DFT results

Compound & Symmetry & Case & measured & Theory & Remark & Result \\
\hline
LiAsSe$_{2}$ & #12 & (110) slab, t$_{film}$ = 21.6 Å & - & PBEsol & - & separation of the film's two opposite outermost atomic planes 19.37 angstrom \\
Pd$_{2}$Pt$_{2}$GeSi$_{3}$ & #6 & neutral Si interstitial, 32-site supercell & - & PBE & - & DOS within ~0.4 eV of E$_{F}$ 0.289 states/eV per atom \\
ordered Sc$_{0.5}$Ga$_{0.5}$N & #166 & (11$\bar{2}$0) slab, t$_{film}$ = 9.3 Å & - & PBE & - & EA 2.8 eV \\
chloromagnesite (MgCl$_{2}$) & - & - & volume = 21.88 Å³/atom (diffraction) & r2SCAN+D3(BJ) & - & volume 22 A^3/atom \\
SrMg$_{2}$Bi$_{2}$ & #164 & neutral antisite Mg on the Sr sublattice, 30-site supercell & - & HSE06@PBE & - & computed gap between the highest occupied and lowest unoccupied levels 0.716 eV \\
NbW$_{3}$C$_{4}$ & #44 & (100) slab, t$_{film}$ = 5.9 Å & - & PBE & - & E$_{surf}$ 3.3 J m⁻² \\
Ti$_{2}$Ag & #139 & (101) slab, t$_{film}$ = 11.4 Å & - & MACE-MPA-0 (machine-learned potential) & - & E$_{surf}$ 1.7 J m⁻² \\
WMoGe$_{2}$Si$_{2}$ & #12 & (110) slab, t$_{film}$ = 6.0 Å & - & r2SCAN & doubtful: it includes the strain energy of another functional's geometry & E$_{surf}$ 2.0 J m⁻² \\
zinc-blende GaAs & - & (110) slab, t$_{film}$ = 10.2 Å & surface energy = 0.76 J/m² (single crystal, (110) face, double cantilever beam) & PBEsol & doubtful: it includes the strain energy of another functional's geometry & E$_{surf}$ 0.7 J m⁻² \\
GeSiC2 & P-4m2 & In substituting for Ge, 1 in 8 & - & PBE & doubtful & total spin moment per cell 0.374 μ_B; maximum local spin moment 0.018 μ_B \\
TiO & - & thin (11$\bar{2}$0)-oriented layer, film thickness ~8 Å & - & PBEsol & - & work function Φ 3.8 eV \\
Mn$_{2}$Co$_{2}$Al$_{3}$In & #69 & - & - & PBE & - & volume 13 A^3/atom \\